DFT-LDA predicts that vacancy-ordered double perovskite Cs2SnCl6 (Fm-3m) (-1% biaxial strain in the (001) plane) has a mean electron mass of 0.54 m_e.

DFT (PBEsol) gives zinc-blende GaP (-1% biaxial strain in the (001) plane) a volume of 19.9 Å³/atom. In the lab, unstrained GaP (F-43m) shows a volume of 20.24 Å³/atom (diffraction).